Calculations on LiAuS in Fddd (+2% biaxial strain parallel to (100)) with DFT-PBE yield an a of 8.827 angstrom, a unit-cell parameter b of 9.327 angstrom, a c lattice constant of 11.53 angstrom, a calculated density of 6.604 g/cm3, an average distance from each atom to its closest neighbor of 2.415 angstrom and a shortest bond length from Au to its first coordination sphere of 2.336 angstrom. When LiAuS (Fddd) is measured, a = 8.925, b = 8.969, c = 11.206 Å (153 K, diffraction, on the paper's own axes).
With DFT-r2SCAN, we obtain for TiPt2PdSi4 in Pm an a of 5.555 angstrom, a unit-cell parameter b of 3.522 angstrom, a c lattice constant of 6.222 angstrom, a calculated density of 8.959 g/cm3, an average distance from each atom to its closest neighbor of 2.454 angstrom and a conventional unit-cell parameter β of 90.35 °.
With PBE+U, we obtain for MgCo3Cr8O16 in P-4m2 an a of 5.990 angstrom and a c lattice constant of 8.472 angstrom.
Calculations on InGaO3 in R-3 (+3.6% biaxial strain parallel to (0001)) with DFT-PBE yield an a of 5.496 angstrom, a c lattice constant of 13.91 angstrom, a calculated density of 6.365 g/cm3, an average distance from each atom to its closest neighbor of 2.054 angstrom, a shortest bond length from In to its first coordination sphere of 2.171 angstrom and a maximum distance from In to its first-shell neighbors of 2.326 angstrom.
Calculations on PtPdSi in P-62m (-1.5% biaxial strain parallel to (0001)) with DFT-PBE yield an a of 6.364 angstrom, a c lattice constant of 3.745 angstrom, a calculated density of 12.50 g/cm3, an average distance from each atom to its closest neighbor of 2.434 angstrom, a shortest bond length from Pd to its first coordination sphere of 2.518 angstrom and a maximum distance from Pd to its first-shell neighbors of 2.906 angstrom.
With DFT-PBE, we obtain for ordered Mg0.8Zn0.2O in I4/mmm an a of 3.018 angstrom, a c lattice constant of 21.32 angstrom, a calculated density of 4.149 g/cm3 and an average distance from each atom to its closest neighbor of 2.122 angstrom.
Calculations on ordered Mg0.75Zn0.25O in R3m with DFT-PBE yield an a of 3.007 angstrom, a c lattice constant of 60.24 angstrom, a calculated density of 4.273 g/cm3, an average distance from each atom to its closest neighbor of 2.131 angstrom, a shortest bond length from Zn to its first coordination sphere of 2.152 angstrom and a maximum distance from Zn to its first-shell neighbors of 2.162 angstrom.
With DFT-PBEsol, we obtain for CoPdNi2Ge4 in Pm (-3.6% biaxial strain parallel to (001)) an a of 5.222 angstrom, a unit-cell parameter b of 3.288 angstrom, a c lattice constant of 6.186 angstrom, a calculated density of 8.963 g/cm3, an average distance from each atom to its closest neighbor of 2.330 angstrom and a shortest bond length from Ge to its first coordination sphere of 2.263 angstrom.
Calculations on Nb9Mn2Ni2Ge in I4/mcm with DFT-PBE yield an a of 13.28 angstrom and a c lattice constant of 5.108 angstrom.
Calculations on Ti2PdRuSi4 in Pm (P = 3 GPa) with DFT-PBEsol yield an a of 4.704 angstrom, a unit-cell parameter b of 3.739 angstrom, a c lattice constant of 6.290 angstrom, a calculated density of 6.238 g/cm3, an average distance from each atom to its closest neighbor of 2.413 angstrom and a mean distance d_avg of the 7 nearest atoms from the Ru site of 2.501 angstrom.
Calculations on Ge2Sb2S5 in Cm (+2% biaxial strain in the (001) plane) with DFT-r2SCAN yield an a of 12.52 angstrom, a unit-cell parameter b of 5.587 angstrom, a c lattice constant of 8.881 angstrom, a calculated density of 4.104 g/cm3, an average distance from each atom to its closest neighbor of 2.454 angstrom and a shortest bond length from S to its first coordination sphere of 2.366 angstrom.
Calculations on α-Sn in Fd-3m (at 4 GPa) with DFT-PBEsol yield an a of 6.369 angstrom, a calculated density of 6.105 g/cm3, an average distance from each atom to its closest neighbor of 2.758 angstrom, a shortest bond length from Sn to its first coordination sphere of 2.758 angstrom, a maximum distance from Sn to its first-shell neighbors of 2.758 angstrom and a relative volume change of -7.633 %. Experiment gives Sn (gray, Fd-3m) at ambient pressure a = 6.489 Å (298 K). Experiment gives Sn (α (grey tin), cubic, Fd-3m) at ambient pressure a density of 5769 kg/m³.
Calculations on Ruddlesden-Popper Sr2TiO4 (+2% biaxial strain parallel to (110)) with DFT-PBE yield an a of 3.940 angstrom, a c lattice constant of 12.93 angstrom, a calculated density of 4.752 g/cm3, an average distance from each atom to its closest neighbor of 2.156 angstrom, a shortest bond length from Ti to its first coordination sphere of 1.970 angstrom and a maximum distance from Ti to its first-shell neighbors of 2.024 angstrom. In experiments on unstrained Sr2TiO4 (I4/mmm), the density is 4.7 g/cm³. In experiments on unstrained Sr2TiO4 (K2NiF4 type, I4/mmm), a = 3.88, c = 12.6 Å (X-ray diffraction).
Calculations on ordered Ga0.5Al0.5P in P3m1 (+1.2% biaxial strain parallel to (11-20)) with DFT-PBE yield an a of 3.912 angstrom, a c lattice constant of 6.466 angstrom, a calculated density of 3.103 g/cm3, an average distance from each atom to its closest neighbor of 2.389 angstrom, a shortest bond length from Al to its first coordination sphere of 2.386 angstrom and a maximum distance from Al to its first-shell neighbors of 2.414 angstrom.
Calculations on CoMnAs2 in Pmn21 (at 8 GPa) with DFT-PBE yield an a of 3.361 angstrom, a unit-cell parameter b of 5.321 angstrom, a c lattice constant of 5.873 angstrom, a calculated density of 8.339 g/cm3, an average distance from each atom to its closest neighbor of 2.313 angstrom and a shortest bond length from Co to its first coordination sphere of 2.319 angstrom.
Calculations on MnP-type PtSi (-2.4% biaxial strain parallel to (001)) with DFT-PBE yield an a of 5.523 angstrom, a unit-cell parameter b of 3.538 angstrom, a c lattice constant of 6.141 angstrom, a calculated density of 12.35 g/cm3, an average distance from each atom to its closest neighbor of 2.428 angstrom and a shortest bond length from Si to its first coordination sphere of 2.428 angstrom. Experimentally, PtSi (Pnma) has a = 5.577, b = 3.587, c = 5.916 Å (diffraction, on the paper's own axes). Experimentally, unstrained PtSi (Pnma) has a density of 12.4 g/cm³ (300 K).
Calculations on SbNbO4 in Pna21 (-0.5% biaxial strain parallel to (001)) with DFT-r2SCAN yield an a of 5.539 angstrom, a unit-cell parameter b of 4.908 angstrom, a c lattice constant of 11.94 angstrom, a calculated density of 5.701 g/cm3, an average distance from each atom to its closest neighbor of 1.921 angstrom and a shortest bond length from Sb to its first coordination sphere of 2.013 angstrom. Experiment gives SbNbO4 (Pna21) a = 5.557, b = 4.932, c = 11.795 Å (diffraction, on the paper's own axes). Experiment gives unstrained SbNbO4 (stibiocolumbite, Pna21) a density of 5.728 g/cm³ (calculated from X-ray cell).
With rev-vdW-DF2, we obtain for PbSnI4 in R-3m an a of 4.526 angstrom, a c lattice constant of 42.28 angstrom, a calculated density of 5.536 g/cm3 and an average distance from each atom to its closest neighbor of 3.226 angstrom.
Calculations on α-TiNBr (uniaxially strained by -3% along [001]) with PBE+D3(BJ) yield an a of 3.352 angstrom, a unit-cell parameter b of 3.935 angstrom, a c lattice constant of 8.017 angstrom, a calculated density of 4.452 g/cm3, an average distance from each atom to its closest neighbor of 2.198 angstrom and a shortest bond length from N to its first coordination sphere of 2.002 angstrom. When TiNBr (Pmmn) is measured, a = 3.927, b = 3.349, c = 8.332 Å (on the paper's own axes).
Calculations on MnFePdNi5 in Immm (-1.2% biaxial strain in the (010) plane) with DFT-PBEsol yield an a of 4.997 angstrom, a unit-cell parameter b of 5.106 angstrom, a c lattice constant of 7.014 angstrom, a calculated density of 9.477 g/cm3, an average distance from each atom to its closest neighbor of 2.498 angstrom and a shortest bond length from Ni to its first coordination sphere of 2.498 angstrom.
Calculations on ordered Mg0.2Zn0.8O in R3m (+0.5% biaxial strain parallel to (0001)) with DFT-PBEsol yield an a of 3.239 angstrom, a c lattice constant of 39.16 angstrom, a calculated density of 5.123 g/cm3, an average distance from each atom to its closest neighbor of 1.972 angstrom, a shortest bond length from Zn to its first coordination sphere of 1.970 angstrom and a maximum distance from Zn to its first-shell neighbors of 1.982 angstrom.
Calculations on ordered Hf0.5Ti0.5N in P4/mmm with DFT-PBEsol yield an a of 3.095 angstrom, a c lattice constant of 4.362 angstrom, a calculated density of 10.11 g/cm3 and an average distance from each atom to its closest neighbor of 2.181 angstrom.
Calculations on TiSe2 in P42/nmc (P = 4 GPa) with DFT-PBEsol yield an a of 4.351 angstrom, a c lattice constant of 6.267 angstrom, a calculated density of 5.762 g/cm3, an average distance from each atom to its closest neighbor of 2.524 angstrom and a mean distance d_avg of the 2 nearest atoms from the Se site of 2.524 angstrom. As measured, TiSe2 (hexagonal, P-3m1) at ambient pressure has a density of 5.26 g/cm³.
With DFT-PBEsol, we obtain for ordered PbS0.75Se0.25 in R-3m an a of 4.208 angstrom, a c lattice constant of 41.23 angstrom, a calculated density of 7.910 g/cm3, an average distance from each atom to its closest neighbor of 2.966 angstrom, a shortest bond length from Se to its first coordination sphere of 3.034 angstrom and a maximum distance from Se to its first-shell neighbors of 3.034 angstrom.
With DFT-r2SCAN, we obtain for Cd7Sn in P4/mmm an a of 4.479 angstrom, a c lattice constant of 9.007 angstrom, a calculated density of 8.324 g/cm3 and an average distance from each atom to its closest neighbor of 3.128 angstrom.
With DFT-PBEsol, we obtain for WAsO4 in I41/a an a of 5.030 angstrom, a c lattice constant of 10.54 angstrom, a calculated density of 8.041 g/cm3 and an average distance from each atom to its closest neighbor of 1.926 angstrom.
Calculations on HfNiGeSi in Pm (-2.4% biaxial strain parallel to (001)) with DFT-PBE yield an a of 5.981 angstrom, a unit-cell parameter b of 2.994 angstrom, a c lattice constant of 6.893 angstrom, a calculated density of 9.092 g/cm3, an average distance from each atom to its closest neighbor of 2.457 angstrom and a shortest bond length from Si to its first coordination sphere of 2.291 angstrom.
Calculations on CsScSeTe in Pmm2 with DFT-PBE yield an a of 4.412 angstrom, a unit-cell parameter b of 4.712 angstrom, a c lattice constant of 8.536 angstrom, a calculated density of 3.597 g/cm3 and an average distance from each atom to its closest neighbor of 2.885 angstrom.
Calculations on CoAg in Cmmm with DFT-PBE yield an a of 2.814 angstrom, a unit-cell parameter b of 4.523 angstrom, a c lattice constant of 4.636 angstrom, a calculated density of 9.390 g/cm3, an average distance from each atom to its closest neighbor of 2.663 angstrom and a minimum distance from Ag to any other atom of 2.663 angstrom.
Calculations on GeBiSbSe4 in R3m with DFT (LDA) yield an a of 3.834 angstrom, a c lattice constant of 38.98 angstrom, a calculated density of 7.223 g/cm3, an average distance from each atom to its closest neighbor of 2.750 angstrom, a shortest bond length from Se to its first coordination sphere of 2.646 angstrom and a maximum distance from Se to its first-shell neighbors of 3.001 angstrom.
With DFT-PBEsol, we obtain for Al5As4Sb in R3m (-0.8% uniaxial strain along [0001]) an a of 4.092 angstrom, a c lattice constant of 49.70 angstrom, a calculated density of 3.845 g/cm3, an average distance from each atom to its closest neighbor of 2.469 angstrom, a shortest bond length from As to its first coordination sphere of 2.449 angstrom and a maximum distance from As to its first-shell neighbors of 2.485 angstrom.
Calculations on ordered In0.5Ga0.25Al0.25As in Pm (+1% biaxial strain parallel to (001)) with DFT-PBE yield an a of 7.004 angstrom, a unit-cell parameter b of 4.250 angstrom, a c lattice constant of 7.223 angstrom, a calculated density of 4.835 g/cm3, an average distance from each atom to its closest neighbor of 2.549 angstrom and a shortest bond length from Ga to its first coordination sphere of 2.521 angstrom.